First-principles data

crystal & symmetry & system & lab value & theory & remark & top zone-centre optical mode [1/cm] \\
\hline
hexagonal CuS (copper(II) sulphide) & P6_3mc & ε_biax = +2.4% in the (0001) plane, all other strains zero & CuS (P63/mmc): highest zone-centre phonon = 475 cm⁻¹ (film, Raman spectroscopy) & DFT (PBEsol) & without LO-TO splitting & 310 \\
monoclinic Nb3AgO8 & C2/c & - & - & MACE-MPA-0 (machine-learned potential) & without LO-TO splitting & 844 \\
chalcostibite copper antimony disulphide & Pnma & uniaxial ε_[010] = -2.4%, ε⊥ = 0 & CuSbS2 (orthorhombic chalcostibite, Pnma): highest zone-centre phonon = 332 cm⁻¹ (film, Raman spectroscopy) & DFT (PBEsol) & without LO-TO splitting & 358 \\
InGeGaTe3 & I4mm & +2% biaxial strain in the (100) plane, other dimensions held & - & PET-OMat-S (machine-learned potential) & without LO-TO splitting & 150 \\
rhombohedral Ba4N2HCl & R-3m & keeping the Sr4N2HCl lattice & - & r2SCAN+D3(BJ)-ATM & without LO-TO splitting & 958 \\
SrTi2C2 & I4/mmm & on the lattice of SrMn2C2 & - & hybrid DFT (HSE06) & without LO-TO splitting & 689 \\
4H-Ag & P63/mmc & +1.2% uniaxial strain along [11-20] & - & HISS & without LO-TO splitting & 152 \\
hexagonal NiPtCo4 & P6/mmm & at 9 GPa & - & DFT (r2SCAN) & without LO-TO splitting & 311 \\
Ta2ZnC & R-3m & - & - & PET-MAD-S 1.6 (machine-learned potential) & without LO-TO splitting & 670 \\
orthorhombic BSeCl & Amm2 & [010] axis strained uniaxially by +2% & - & rVV10 & without LO-TO splitting & 945 \\
rhombohedral AuLuSTe & R-3m & - & - & rVV10 & without LO-TO splitting & 284 \\
orthorhombic Cu4BaAs2 & Cmmm & biaxial ε∥ = +1.2%, (100) plane & - & DFT (PBEsol) & without LO-TO splitting & 260 \\
GeSiC2 & P-6m2 & +1% uniaxial strain along [11-20] & - & GFN1-xTB (tight binding) & without LO-TO splitting & 870 \\
CdHg2Zn2Te5 & I-4m2 & - & - & DFT (r2SCAN) & without LO-TO splitting & 178 \\
hexagonal AlRbPH & P6_3mc & biaxial ε∥ = +3%, (0001) plane & - & PET-OMAD-S (machine-learned potential) & without LO-TO splitting & 1640 \\
ilmenite-type manganese metastannate & - & - & - & DFT (r2SCAN) & not the ground state; without LO-TO splitting & 609 \\
TaTiW2 & P2/m & - & - & DFT (PBEsol) & without LO-TO splitting & 271 \\
trigonal K6O2S & P-31m & at 1.5 GPa & - & SG4 & without LO-TO splitting & 312 \\
GaAl6Sb3As4 & C2/m & - & - & PET-OMat-S (machine-learned potential) & without LO-TO splitting & 271 \\
monoclinic Al2Au2Se3Te & C2 & at 2 GPa & - & DFT (PBEsol) & doubtful: it relaxed to a cell whose proportions differ from the given one's by over 8%; without LO-TO splitting & 371 \\
ε-dititanium nitride & - & [110] axis strained uniaxially by +1.5% & - & DFT (PBEsol) & without LO-TO splitting & 658 \\
rhombohedral NbZrC & R3m & - & - & DFT (PBEsol) & without LO-TO splitting & 624 \\
Ca2Pb3O8 & C2/m & - & - & DFT (r2SCAN) & without LO-TO splitting & 555 \\
PSF3 & Pmn21 & at 1 GPa & - & rVV10 & without LO-TO splitting & 893 \\
InSiTe3 & P-31m & -0.8% uniaxial strain along [1-100] & - & MACE-MPA-0+D3(BJ) (machine-learned potential) & without LO-TO splitting & 492 \\
trigonal CoSrO6Cl & P312 & - & - & DFT (PBEsol) & without LO-TO splitting & 734 \\
CsKS & F-43m & - & - & MACE-MPA-0+D3(BJ) (machine-learned potential) & without LO-TO splitting & 141 \\
rhombohedral Ni3Al2As & R-3m & - & - & MACE-MPA-0 (machine-learned potential) & without LO-TO splitting & 385 \\
Ba2Ag2SeTeF2 & P4mm & +1.5% biaxial strain in the (100) plane & - & PET-MAD-S 1.6 (machine-learned potential) & without LO-TO splitting & 250 \\
orthorhombic Co2Ta & Cmmm & - & - & hybrid DFT (HSE06) & without LO-TO splitting & 310 \\
hexagonal PbCsCO3F & P-6m2 & biaxial ε∥ = +1.5%, (0001) plane & unstrained PbCsCO3F (P-6m2): highest zone-centre phonon = 1407 cm⁻¹ (vibrational spectroscopy) & PBEsol+SOC & without LO-TO splitting & 1398 \\
tetragonal Ru3W & P4/mmm & - & - & DFT (PBEsol) & without LO-TO splitting & 213 \\